Calculated properties

crystal	symmetry	case	theory	remark	result	observed
TaW3	Immm	+1.5% biaxial strain in the (100) plane	r²SCAN	-	lattice parameter a 3.164 Å; b-axis length 4.587 Å; c-axis lattice parameter 9.202 Å; crystallographic density Dx 18.21 g/cm^3; average distance from each atom to its closest neighbor 2.770 Å; shortest bond length from W to its first coordination sphere 2.764 Å	-
PtCo₄Ni₃	Pmm2	+2% (010) biaxial strain	r²SCAN	-	net magnetic moment μ 1.26 μ_B/atom	-
LuNi₄Ga₂Al	R3̄m	-	HSE	-	electronic density of states near the Fermi level (within about 0.2 eV) 0.335 states/eV per atom	-
As3InS6	Cmc21	-	GGA-PBEsol	-	directionally averaged hole effective mass (harmonic mean) 0.904 m_0	-
CsBH₂F₂	P1	-	HSE	-	atomic volume 18.2 Å³ per atom	-
chalcopyrite AgAlSe₂	I4̄2d	uniaxial strain ε = +0.5% along [001]	WC	-	atomic volume 24.2 Å³ per atom	unstrained AgAlSe2 (I-42d): volume 23.83 Å³/atom (diffraction)
Mo₂TiVO₈	Cmmm	-	r²SCAN	not the ground state	atomic volume 10.6 Å³ per atom	-
Na₅HCl₄	I4/mmm	-	HSE	-	calculated smallest direct gap 5.722 eV	-
Cd2Sn2HgTe5	Cm	-	HSE	doubtful: it includes the strain energy of another functional's geometry	formation energy from the elements -0.28 eV/atom	-
Hf₂TiSiO₈	P2/m	external pressure of 9 GPa	r²SCAN	-	lattice parameter a 4.541 Å; b-axis length 3.008 Å; c-axis lattice parameter 9.136 Å; crystallographic density Dx 7.465 g/cm^3; average distance from each atom to its closest neighbor 1.890 Å; shortest bond length from Hf to its first coordination sphere 2.007 Å	-
Sr₄Sn₃Si	Pmm2	uniaxial strain ε = +1.5% along [001]	DFT-LDA	-	electronic density of states near the Fermi level (within about 0.2 eV) 0.438 states/eV per atom; strain energy per atom 1.424 meV/atom; uniaxial stress σ (positive in tension) 0.954 GPa	-
Ga₅AlAs₄Sb₂	P3m1	-1.2% (0001) biaxial strain	PET-OMat-S (machine-learned potential)	-	atomic volume 25.3 Å³ per atom	-